Calculated properties

NaBH₄S₄ in Pc, #7 by DFT-HSE06 -> computed band gap 5.0 eV
Rb₂V₃O₈ in P4bm, #100 by r²SCAN+U -> computed band gap 1.7 eV
MnF₂ in P-31m, #162 by DFT-PBE -> computed band gap 2.0 eV; vs lab value: MnF2 (rutile, P42/mnm): band gap 9.0 eV
shandite Ni₃Pb₂S₂ by DFT-r2SCAN -> computed band gap 0.0 eV
RhPd₈As in C2/m, #12 by DFT-PBE -> computed band gap 0.0 eV
Ba₂P₂S₆ in R-3m, #166 by DFT-HSE06 -> computed band gap 3.1 eV; vs lab value: Ba2P2S6 (P21/c): band gap 4.3 eV (powder, 295 K, UV-vis diffuse reflectance)
PtSnBr₆ in R3, #146 by DFT-HSE06 -> computed band gap 1.5 eV
MgZnSe₂ in I-42d, #122 by DD-RSH-CAM with spin-orbit coupling -> computed band gap 3.6 eV
KMnCrSe2 in I-4m2 by DFT-HSE06 -> computed band gap 0.9 eV
Ag₂Mg₂TeO₆ in C2/m, #12 by DFT-HSE06 -> computed band gap 2.6 eV
SrRu₄O₈ in I4/m, #87 by DFT-r2SCAN -> computed band gap 0.0 eV
Li2Ti2O5 in P2/m by DD-r²SCANH -> computed band gap 5.0 eV